First-principles data

When TaCrMn (Imma) is calculated with r2SCAN + spin-orbit coupling, the orbital moment of Ta with magnetisation in the [1 0 0.11] direction is 0.003 μB, the orbital moment of Cr with magnetisation in the [1 0 0.11] direction is -0.033 μB, the orbital moment of Mn with magnetisation in the [1 0 0.11] direction is -0.010 μB, the orbital moment of Ta with magnetisation in the [−0.22 0 1] direction is 0.004 μB, the orbital moment of Cr with magnetisation in the [−0.22 0 1] direction is -0.020 μB and the orbital moment of Mn with magnetisation in the [−0.22 0 1] direction is 0.003 μB.
Measurements on MgCu2SiS4 (Pmn21) find a band gap of 3.2 eV (powder, UV/Vis/NIR diffuse reflectance). When wurtzite-stannite MgCu2SiS4 is calculated with GW (G0W0 from r2SCAN), the theoretical Eg (direct) is 3.23 eV, the theoretical electronic band gap Eg with SOC included is 3.22 eV and the theoretical min. direct gap (incl. SOC) is 3.22 eV.
When O(i) in Ba3V2O18P4 (P-1, triclinic) is calculated with r2SCAN with HSE06 band edges, the (2+/1+) charge transition level above the VBM is 0.37 eV.
We ran r2SCAN + spin-orbit coupling on FeCo5 (Cmmm) and found that its orbital moment of Fe for a-axis magnetisation is 0.060 μB and its μ_orb of Fe (spins ∥ c) is 0.058 μB.
We ran DFT-r2SCAN on Au-197 Moessbauer spectrometry of Zn2AuSc3 (P-3m1, trigonal) and found that its quadrupole splitting ΔEQ of Au is 0.45 mm/s, its principal component of the electric field gradient at the gold site is 4.26 ×10²¹ V/m² and its ηQ(Au) is 0.00.
When platinum digermanide (P-1, triclinic) is calculated with DFT-r2SCAN, the principal component of the electric field gradient at the platinum site is -8.24 ×10²¹ V/m² and the ηQ(Pt) is 0.86.
We ran DFT-r2SCAN on Au-197 Moessbauer spectrometry of Al2AuMg6 (P-62m, hexagonal) and found that its quadrupole splitting ΔEQ of Au is 1.41 mm/s, its principal component of the electric field gradient at the gold site is 13.3 ×10²¹ V/m² and its ηQ(Au) is 0.00.
We ran r2SCAN with HSE06 band edges on Nb(Ti) in bismuth tetratitanate (C2/c, monoclinic) (8f (0.05, 0.25, 0.64), growth conditions giving the lowest defect formation energy) and found that its E_form at the VBM (q = +1) is -2.42 eV and its E_form at the VBM (q = -1) is 4.51 eV.
We ran r2SCAN+rVV10 on Ir-193 Moessbauer spectrometry of IrLaCa2 (Cmcm, orthorhombic) and found that its quadrupole splitting ΔEQ of Ir is -4.34 mm/s, its principal component of the electric field gradient at the iridium site is -27.1 ×10²¹ V/m² and its ηQ(Ir) is 0.47.
When AuAg2IrBa8 (P2/m, monoclinic) is calculated with DFT-r2SCAN, the principal component of the electric field gradient at the iridium site is -3.10 ×10²¹ V/m², the ηQ(Ir) is 0.02, the Ir quadrupolar coupling constant CQ (absolute value) is 61.1 MHz and the highest NQR transition frequency for Ir is 30.6 MHz.
We ran DFT-r2SCAN on Au4PtMg (C2/c, monoclinic) and found that its principal component of the electric field gradient at the platinum site is 8.12 ×10²¹ V/m² and its ηQ(Pt) is 0.34.
Measurements on Cu2Mg (Fd-3m) find a C44 of 42.3 GPa. When cubic Laves phase Cu2Mg is calculated with rVV10, the single-crystal elastic constant C33 is 126 GPa, the single-crystal elastic constant C44 is 43.1 GPa and the single-crystal elastic constant C66 is 43.1 GPa.
We ran DFT-r2SCAN on AlMgF6 (Fm-3m, cubic) and found that its intensity reflection coefficient at 450 nm is 0.0 %, its intensity reflection coefficient at 550 nm is 3 %, its intensity reflection coefficient at 633 nm is 0.0 % and its intensity reflection coefficient at 650 nm is 0.0 %.
When IrF3 (10-14) on top of trigonal GeO2 (10-11) is calculated with r2SCAN+rVV10, the work of separation W_sep is 1.69 J/m2 and the interface dipole is -0.26 eV.
When AlGaMgTe2Se2 (C2, monoclinic) is calculated with r2SCAN+rVV10, the root-mean-square displacement of magnesium atoms along a at 298 K is 0.118 Å, the rms vibrational amplitude of Mg in the b direction at 298 K is 0.141 Å, the Mg c-axis RMS displacement at 298 K is 0.126 Å, the root-mean-square displacement of gallium atoms along a at 298 K is 0.110 Å, the rms vibrational amplitude of Ga in the b direction at 298 K is 0.112 Å and the Ga c-axis RMS displacement at 298 K is 0.109 Å.
We ran r2SCAN+rVV10 shifted to the HSE06 gap on Ce2H2BrCl3 (P3m1, trigonal) and found that its direct-transition absorption onset at α = 1 × 10⁴ cm⁻¹ is 4.18 eV, its theoretical absorption onset energy minus bandgap is 0.06 eV, its direct-transition absorption onset at α = 10 × 10⁴ cm⁻¹ is 4.36 eV, its direct absorption coefficient at 589 nm is 0.00 per μm and its ideal solar cell efficiency for a 0.5 μm thick absorber with direct absorption only is 0.0 %.